Calculated properties

At the DFT (PBEsol) level, Ga$_{5}$CoLu in P4/mmm (-1.6% strain applied along the [110] axis) shows an atomic volume of 16.1 Å3/atom.
According to GFN1-xTB (tight binding), Sn$_{4}$CSi$_{3}$ in Amm2 ((001) in-plane biaxial strain of +0.5%) has an atomic volume of 23.3 Å3/atom.
At the PET-MAD-S 1.6 (machine-learned potential) level, C15 NbCo2 in Fd-3m (-2.4% uniaxial strain along [111]) shows an atomic volume of 12.2 Å3/atom. As measured, unstrained NbCo2 (Fd-3m) has a volume of 12.95 Å³/atom (diffraction).
According to SevenNet-l3i5 (machine-learned potential), AuBa in Pnma has an atomic volume of 35.0 Å3/atom. As measured, it has a volume of 32.83 Å³/atom (diffraction).
At the MACE-MPA-0+D3(BJ) (machine-learned potential) level, RuO$_{4}$ in C2/c (-0.75% strain applied along the [100] axis) shows an atomic volume of 15.4 Å3/atom.
At the DFT (r2SCAN) level, Al$_{3}$Bi$_{2}$P$_{3}$S$_{3}$ in Pmm2 shows an atomic volume of 25.8 Å3/atom.
According to DFT (r2SCAN), Sr$_{2}$Ca$_{2}$AsBiO in I4mm has an atomic volume of 26.9 Å3/atom.
According to DFT (r2SCAN), RuCoNi2Si8 in R-3m (at 9 GPa) has an atomic volume of 12.7 Å3/atom.
At the DFT (PBEsol) level, Sc$_{4}$La$_{2}$As$_{2}$S in Cm ((001) in-plane biaxial strain of -0.8%) shows an atomic volume of 22.8 Å3/atom.
According to GFN1-xTB (tight binding), AlGa$_{4}$P$_{5}$ in I-4m2 has an atomic volume of 22.3 Å3/atom.
At the OFR2 level, RhAgCuAl5 in P3m1 shows an atomic volume of 15.3 Å3/atom.
According to MACE-MPA-0 (machine-learned potential), HfZrTi2N4 in R3m (at 9 GPa) has an atomic volume of 10.4 Å3/atom.
According to r2SCAN+D3(BJ), He in P6$_{3}$/mmc (remark: doubtful) has an atomic volume of 14.8 Å3/atom.
At the PET-OMat-S (machine-learned potential) level, Zr$_{5}$Hf$_{2}$C$_{3}$N$_{4}$ in R3m (8 GPa) shows an atomic volume of 12.0 Å3/atom.
At the EAM (force field) level, Pt$_{3}$Pd$_{2}$Co$_{2}$ in Imm2 shows an atomic volume of 13.8 Å3/atom.
At the DFT (PBEsol) level, Be$_{3}$Cd$_{2}$S$_{5}$ in I-4m2 shows an atomic volume of 17.9 Å3/atom.